DFT results

- InAl3As3Bi [P3m1, no. 156]: r2SCAN lowest optical phonon frequency at Γ (imaginary shown as negative) 35.76 cm^-1, average κL at 300 K 17.69 W/m-K, basal-plane (⊥ c) lattice thermal conductivity at T = 300 K 21.59 W/m-K, c-axis lattice thermal conductivity at 300 K 9.888 W/m-K, lattice thermal conductivity (κxx + κyy + κzz)/3 at 300 K with one isotope per element 17.70 W/m-K
- CoTaGe [P4/nmm, no. 129], uniaxial strain ε = -0.75% along [001]: HISS V/N 13.6 Å³ per atom
- chalcopyrite InLiSe2: LDA E_f -0.85 eV per atom
- chalcopyrite ZnGeP2 [I-42d]: PBEsol V/N 19.7 Å³ per atom; vs measured: volume = 20.05 Å³/atom (diffraction)
- Cd5PbTe6 [R3, no. 146]: optPBE-vdW theoretical direct gap Eg,dir 0.871 eV
- Li2KF3 [Immm, no. 71], (010)-plane biaxial strain: +0.8%: HISS theoretical direct gap Eg,dir 10.61 eV, E(ε) − E(0) 0.375 meV per atom, mean biaxial stress (tension positive) 0.643 GPa
- Ca6SeTeS4 [C2, no. 5]: r2SCAN (remark: doubtful) CBM effective mass 0.41 m_0
- LuSi [Cmcm]: PBEsol E_f -0.87 eV per atom
- Zr2HfO [Cmmm, no. 65]: PBEsol theoretical electronic band gap 0.00 eV
- AlGeS2 [R-3m, no. 166], at the lattice parameters of AlSnS2: r2SCAN (remark: doubtful: the average over energy may be far from the value at the Fermi level itself, and can even change the other way) average DOS within approximately ±0.2 eV of the Fermi level 0.334 states/eV per atom
- Li2Ag4CaSr5 [C2/m, no. 12]: r2SCAN crystallographic density Dx 4.152 g/cm^3, ⟨dNN⟩ 3.315 angstrom, a-axis lattice constant 11.16 angstrom, unit-cell edge length b 7.897 angstrom, c lattice constant 8.812 angstrom, β (conventional cell) 108.0 degrees
- SnCo2Zr [I4/mmm, no. 139]: BEEF-vdW net magnetic moment μ 0.50 μB per atom; vs measured: SnCo2Zr (L2_1, Fm-3m): saturation moment per atom = 0.378 μB
- AuIn4 [Ccce]: HSE06 V/N 25.1 Å³ per atom
- Li3FrS2 [P-3m1, no. 164]: LDA theoretical direct gap Eg,dir 2.537 eV
- wurtzite BN, +2.4% [11-20] uniaxial strain, lateral dimensions fixed: r2SCAN ⟨dNN⟩ 1.565 angstrom, shortest B nearest-neighbour distance 1.565 angstrom, largest B–ligand distance in the first coordination shell 1.586 angstrom
- SnZnCuBa [R3m, no. 160]: PBEsol lowest optical phonon frequency at Γ (imaginary shown as negative) 55.97 cm^-1